First-principles data

crystal & space group & system & method & remark & result & expt. \\
\hline
Sn$_{3}$NbGa$_{2}$N$_{2}$ & No. 156 & - & DFT-PBEsol & - & formation energy 0.00 eV per atom & - \\
niobium arsenide (NbAs) & No. 109 & +2.4% equibiaxial strain in (100) & rev-vdW-DF2 & without LO-TO splitting & highest zone-center phonon 256 cm⁻¹ & NbAs (I41md): highest zone-centre phonon = 268 cm⁻¹ (at room temperature, by Raman spectroscopy, on a single crystal) \\
TiVPd2Si4 & P4/mmm & - & hybrid DFT (HSE06) & - & formation energy -0.47 eV per atom & - \\
Mg$_{3}$TiRh$_{4}$ & No. 123 & - & MACE-MPA-0 (machine-learned potential) & - & volume 15.0 Å³ per atom & - \\
Nb$_{2}$InB$_{2}$ & No. 65 & - & DFT (r2SCAN) & - & density 7.745 g/cm³; mean distance to the nearest neighbour 2.236 Å; lattice constant a 3.008 Å; lattice constant b 14.47 Å; lattice constant c 3.175 Å; mean distance from the Nb site to its 6 nearest neighbours 2.377 Å & - \\
Y3InCu4O8 & R-3m & - & DFT-PBEsol & - & bulk modulus 127 GPa & - \\
magnesium polonide (MgPo) & No. 216 & - & PET-MAD-S 1.6 (machine-learned potential) & - & longitudinal speed of sound in a polycrystal 2.951 km/s; transverse speed of sound in a polycrystal 1.465 km/s; elastic Debye temperature 147.4 K & - \\
FeRh$_{2}$In & No. 123 & pressurized to 3 GPa & vdW-DF2 & - & magnetic moment 1.06 μB per atom & - \\
Rb$_{2}$TlRhF$_{6}$ & No. 225 & - & B1WC & - & lowest optical phonon at the zone centre (negative if imaginary) -70.79 cm⁻¹ & - \\
GaSb$_{4}$As$_{5}$ & No. 8 & - & DFT (LDA) & - & volume 30.5 Å³ per atom & - \\
WZr$_{2}$S$_{3}$Se$_{3}$ & No. 156 & - & MN12-SX & - & calculated band gap 0.00 eV & - \\
In2PBi & I-42d & - & DFT (r2SCAN) & - & lattice constant a 6.341 Å; lattice constant c 12.50 Å; density 6.205 g/cm³; mean distance to the nearest neighbour 2.664 Å; mean distance from In to its 4 nearest neighbours 2.742 Å & - \\
aluminum tantalate (AlTaO$_{4}$) & No. 109 & - & DFT-PBEsol & - & static dielectric constant 31.8 & - \\
MgAg$_{5}$ & No. 189 & - & EAM (force field) & - & volume 17.9 Å³ per atom & - \\
KPdO6Br & P312 & - & r2SCAN+D3(BJ)-ATM & - & static dielectric constant 8.2 & - \\
Co$_{2}$CdGe$_{2}$ & No. 164 & - & DFT (r2SCAN) & - & formation energy 0.16 eV per atom & - \\